compound; symmetry; case; theory; computed smallest direct gap [eV]; experiment
Li2TaSbO6; R3; -; DFT (r2SCAN); 3.669; -
defect chalcopyrite zinc indium telluride; -; +1.6% (001) biaxial strain, out-of-plane dimension fixed; HSE06@PBE; 1.396; unstrained ZnIn2Te4 (I-4): smallest direct gap = 1.87 eV (reflectivity)
KBiTi2O6; P4/mmm; -; HSEsol; 3.687; K0.5Bi0.5TiO3 (alloy, P4mm): optical gap = 3.01 eV (ceramic, direct, UV-visible)
alpha-anhydrous magnesium chloride; R-3m; P = 1 GPa; HSE06@PBE; 6.982; MgCl2 (R-3m) at ambient pressure: band gap = 9.2 eV
Cd2HgSe3; P3m1; -; PBEsol0; 0.996; -
SiC3; P-4m2; -; GFN1-xTB (tight binding); 3.255; -
GaIn5N6; Cm; -; mBJ; 1.045; -
Sc2In2GaN5; R3m; -; hybrid DFT (HSE06); 2.627; -
elpasolite cesium sodium lanthanum chloride; Fm-3m; -; HSE06@PBE; 6.700; -
Cs2I6PbSn; P4/m; -; HSE06@PBE; 1.249; Cs2I6PbSn (alloy, Pnma): band gap = 1.35 eV (film, optical absorption onset)
zirconium(IV) selenide; -; 2D form, uniaxial strain εxx = +1.2%, x ∥ shortest lattice vector; PBE0@PBE; 2.704; -
Bi2Te4Zn; -; 2D form, in-plane strain: +3.6%, biaxial; HSE06@PBE; 1.313; -
C2GaTa; P63mc; -; DFT (PBE); 1.150; -
ordered Rb0.5K0.5CaF3; Fm-3m; -; WC; 6.509; -
ordered AlSe0.75S0.25; P3m1; -; GW (G₀W₀@PBE); 3.370; -
ZnO; P42/mnm; -; GW (G₀W₀@PBE); 1.889; ZnO (wurtzite, P63mc): band gap = 3.2 eV